Computed values

We ran r2SCAN+rVV10 on Ba$_3$SbAs (P2$_1$/c, #14) and found that its net magnetic moment μ is 0.00 Bohr magnetons per atom.
When Ba2MgCl6 (P212121) is calculated with DFT-HSE06, the calculated minimum vertical gap between the valence and conduction bands is 6.38 eV.
We ran band alignment in G0W0 (on r2SCAN's bands) on CaGaO$_2$Cl (001) (C2/m, #12) and found that its G₀W₀ ionisation potential (IP) is 8.36 eV and its EA (G0W0, most stable surface) is 1.92 eV.
We ran DFT-r2SCAN on Cu$_2$Sn (P4/nmm, #129) and found that its E$_{form}$ is 0.04 eV atom⁻¹.
When Sc$_2$(CN$_2$)$_3$ (R$\bar{3}$c, #167) is calculated with DFT-r2SCAN, the m*$_{DOS}$,e is 8.70 m_e, the hole DOS mass is 13.72 m_e, the closest approach in energy of the next band to the lowest conduction band in the vicinity of the CBM is 0.00 eV, the electron effective mass in the lightest direction is 1.00 m_e, the electron effective mass in the heaviest direction is 4.94 m_e and the energy separation between the CBM and the opposite-spin conduction band edge is 0.00 eV.
We ran HSE06+D3 on VSCl (C2/m, #12) (remark: the magnetic order is undecided) and found that its net magnetic moment μ is 0.67 Bohr magnetons per atom.
When RbLi2PS4 (I-42m) is calculated with r2SCAN+rVV10, the calculated band gap E$_g$ is 2.77 eV.
We ran DFT-r2SCAN on ZrCuAl$_2$ (111) (P4/mmm, #123) and found that its electron work function is 3.92 eV.
When La$_2$Ru$_3$Ga$_9$ (310) (Cmcm, #63) is calculated with DFT-r2SCAN, the electron work function is 3.56 eV.
When Sc2Rh3In (P-3m1) is calculated with DFT-r2SCAN, the net magnetic moment μ is 0.00 Bohr magnetons per atom.
We ran the study of adsorption in HSE06+D4 (starting from r2SCAN+rVV10's structures) on a (100)-oriented surface of Ag2HgSnTe2S2 (C2, monoclinic) and found that its ΔE$_{ads}$(CO) at the HSE06-D4 level is -0.19 eV.
When ZnP$_2$ (C2/c, #15) is calculated with r2SCAN+rVV10, the shear modulus is 55 GPa and the Young's modulus E is 135 GPa. In the lab, ZnP2 (P43212) shows a shear modulus of 39.3 GPa (by ultrasound, on a single crystal).
When ZnInAlTe4 (I-4) is calculated with HSE06+D3, the calculated minimum vertical gap between the valence and conduction bands is 2.04 eV, the calculated E$_g$ (with SOC) is 1.46 eV, the ρ$_{calc}$ is 5.55 g/cm³ and the signed distance to the hull of all other phases (positive above) is 2 meV/atom.
We ran DFT-r2SCAN on ZrSbH (001) (P4/nmm, #129) and found that its surface energy σ is 0.56 J/m².
We ran r2SCAN+rVV10 on Mg$_2$GeSe$_4$ (I$\bar{4}$, #82) and found that its calculated band gap E$_g$ is 2.07 eV. Experimentally, Mg2GeSe4 (orthorhombic, Pnma) has a band gap of 2.02 eV (single crystal).
We ran DFT-r2SCAN on ZrZnGe$_2$ (110) (P4/nmm, #129) and found that its electron work function is 4.20 eV.
When PdTeI (P4$_2$/mmc, #131) is calculated with r2SCAN+rVV10, the E$_{form}$ is -0.35 eV atom⁻¹.
We ran DFT-HSE06 on rhombohedral BiFeO$_3$ (R3c, #161) and found that its calculated band gap E$_g$ is 3.44 eV.
We ran DFT-r2SCAN on La2Pd5Ge2 (P4/mmm) and found that its E$_{form}$ is -0.85 eV atom⁻¹.
When a neutral vacant Te site (Va_Te) in Ag2HgSnTe4 (I-42m) is calculated with r2SCAN+rVV10, the vacancy-induced Δμ$_{tot}$ is 0.00 μB.
When Ac6IrO12 (R-3) (temperature: 300) is calculated with Boltzmann equation in r2SCAN (remark: without scattering by spins), the Tr(κ$_L$)/3 at 300 K from DFT (r2SCAN) and the Boltzmann transport equation is 3.39 W/m-K, the minimum over directions of the lattice thermal conductivity κ$_l$ at 300 K from r2SCAN Boltzmann transport is 3.21 W/m-K and the lattice thermal conductivity anisotropy ratio κ$_{max}$/κ$_{min}$ at 300 K (BTE, r2SCAN) is 1.17.
We ran RPBE on HfTiRe (121) (Imma, #74) (slab: large) and found that its E$_{ads}$(F) from RPBE is -2.605 eV.
When RbAuBi$_2$ (P2/m, #10) is calculated with r2SCAN+rVV10, the E$_{form}$ is -0.27 eV atom⁻¹.
When Bi$_2$Zr$_4$O$_{11}$ (C2/c, #15) is calculated with a search for surface states (r2SCAN), the calculated intrusion of empty surface bands into the bulk gap is 0.00 eV, the calculated intrusion of filled surface bands into the bulk gap is 0.25 eV and the calculated energy range of the band gap covered by surface states is 0.25 eV.
We ran DFT-r2SCAN on α-B$_2$O$_3$ and found that its net magnetic moment μ is 0.00 Bohr magnetons per atom.
We ran DFT-r2SCAN on Zr$_9$C$_2$N$_4$ (P$\bar{3}$c1, #165) and found that its K$_0$ is 197 GPa.
When KZnScTe$_3$ (Cmcm, #63) is calculated with r2SCAN+rVV10, the net magnetic moment μ is 0.00 Bohr magnetons per atom.
When AsSe$_2$ (001) (C2/m, #12) is calculated with band alignment in G0W0 (on r2SCAN's bands), the G₀W₀ ionisation potential (IP) is 5.35 eV and the EA (G0W0, most stable surface) is 4.49 eV.
When ScTa4C5 (R-3m) is calculated with DFT-r2SCAN, the K$_0$ is 298 GPa.
When CdBe2Te3 (Fdd2) is calculated with r2SCAN+rVV10, the CB to CB+1 separation ΔE at the CBM k-point is 0.23 eV, the minimum splitting between the top two valence bands near the VBM is 0.00 eV, the hole effective mass in the lightest direction is 0.31 m_e, the maximum eigenvalue of the hole effective-mass tensor is 1.44 m_e, the magnitude of the exchange splitting of the valence band edge is 0.00 eV and the energy separation between the highest and second-highest valence bands at the VBM k-point is 0.04 eV.
We ran DFT-r2SCAN on Cu16Zn7MnSn8Se24S8 (P1) (remark: the magnetic order is undecided) and found that its largest local moment is 4.15 μB, its magnetic polarization J is 0.04 T and its lowest energy among non-FM spin configurations, referenced to FM is 0.0 meV per magnetic atom.
We ran r2SCAN+rVV10 on TbMgGa (P$\bar{6}$2m, #189) and found that its K$_0$ is 66 GPa.